DFT results

[r2SCAN meta-GGA] Cu3Se4 (Amm2): calculated bandgap energy = 0.0 eV
[an optimally tuned hybrid with spin-orbit coupling] Cu3LiH4 (I-42m, #121): calculated bandgap energy = 1.4 eV
[r²SCAN+rVV10] Be4MgS5 (I-4, #82): calculated bandgap energy = 3.7 eV
[HSE06 hybrid DFT] LaSbSe (P4/nmm, #129): calculated bandgap energy = 0.0 eV
[r2SCAN meta-GGA] ZrV2 (I41/amd): calculated bandgap energy = 0.0 eV; vs measured: ZrV2 (Fd-3m): band gap 0 eV (a metal, no gap)
[HSE06 hybrid DFT] YAgO2 (P21/c): calculated bandgap energy = 1.9 eV
[r2SCAN meta-GGA] A15 IrMo3: calculated bandgap energy = 0.0 eV; vs measured: band gap 0 eV (a metal, no gap)
[HSE06 hybrid DFT] RbSbTeSe (P1, #1): calculated bandgap energy = 1.4 eV
[r2SCAN meta-GGA] FeAl3N4 (P63mc): calculated bandgap energy = 1.9 eV
[HSE06 hybrid DFT] MnCN2 (manganese carbodiimide) (P63/mmc, #194): calculated bandgap energy = 3.3 eV; vs measured: MnCN2 (R-3m): band gap 3.4 eV (powder, 295 K, N K-edge X-ray emission and absorption)
[HSE06+D3] PdSn2S6 (P-31m): calculated bandgap energy = 1.5 eV
[HSE06+D3] RhYSe2S (Pnma, #62): calculated bandgap energy = 1.1 eV